Task: estimate the r2SCAN+rVV10 result for tetragonal LiPbBrF₂ [P4mm].
Answer: net magnetic moment 0.00 μB/atom

Q: What does r²SCAN give for Cs5Al2F11 [P4/mmm]?
A: The net magnetic moment is 0.00 μB/atom.

Experimentally, FeCr2S4 (normal spinel, Fd-3m) has a saturation moment per atom of 0.2686 μB (single crystal, 4.2 K, SQUID magnetometry).
Q: What does r2SCAN+rVV10 give for monoclinic FeCr₂S₄ [C2/m]?
A: The net magnetic moment is 0.00 μB/atom.

Q: What does r2SCAN+rVV10 give for cubic CsInI₃ [Pm3̄m]?
A: The net magnetic moment is 0.00 μB/atom.

Task: estimate the r2SCAN+U result for Ba2NiRhO6 [P63mc].
Answer: net magnetic moment 0.00 μB/atom

Q: What does optB86b-vdW give for orthorhombic HoScO₃ [Cmcm] (remark: 4f moments left out)?
A: The net magnetic moment is 0.00 μB/atom.

Task: estimate the r²SCAN result for orthorhombic RbCaBr₃ [Pnma].
Answer: net magnetic moment 0.00 μB/atom

Q: What does r²SCAN give for orthorhombic CsRu₂O₅F [Imma]?
A: The net magnetic moment is 0.01 μB/atom.

Q: What does r2SCAN+rVV10 give for RbHoS2 [R-3m] (remark: 4f moments left out)?
A: The net magnetic moment is 0.00 μB/atom.

Task: estimate the r2SCAN+rVV10 result for tetragonal Na₂Mn₅As₄ [I4̄2m].
Answer: net magnetic moment 0.45 μB/atom

Task: estimate the r²SCAN result for monoclinic MoB₂O₆ [P2].
Answer: net magnetic moment 0.00 μB/atom

Q: What does PBE give for rhombohedral Ca₃LaBi₃ [R3c]?
A: The net magnetic moment is 0.00 μB/atom.